First-principles data

| formula | space group | method | result | observed |
|---|---|---|---|---|
| Ba2NF | Cccm, No. 66 | r2SCAN | magnetic moment per atom 0.00 μB/atom | - |
| Sr4N2Se | Cmcm, No. 63 | HSE06 | calculated band-gap energy 1.18 eV | - |
| 1T-lithium titanium disulfide | - | HSE06 | maximum local moment m_max 0.78 μB; magnetization 0.00 T; energy of the lowest non-ferromagnetic order relative to the ferromagnetic state -1 meV per magnetic atom | - |
| Sb3AsS6 | Pmc2_1, No. 26 | r²SCAN+D4 | average volume per atom 24.2 Å3/atom | - |
| MgNiTc2O6 | R3, No. 146 | r²SCAN+U | calculated minimum direct energy gap 1.67 eV | - |
| Li4Sr3Sb4 | Immm | PBE | average volume per atom 26.3 Å3/atom | volume = 26.35 Å³/atom (diffraction) |
| Gd3GaC3 | Pmma, No. 51 | r2SCAN | maximum local moment m_max 6.94 μB; magnetization 0.00 T; absolute value of the spin polarization at EF 0.0 %; energy of the lowest non-ferromagnetic order relative to the ferromagnetic state -6 meV per magnetic atom | - |
| Cs2Zn3S4 | Ibam, No. 72 | r²SCAN+rVV10 | bulk modulus B 36 GPa | - |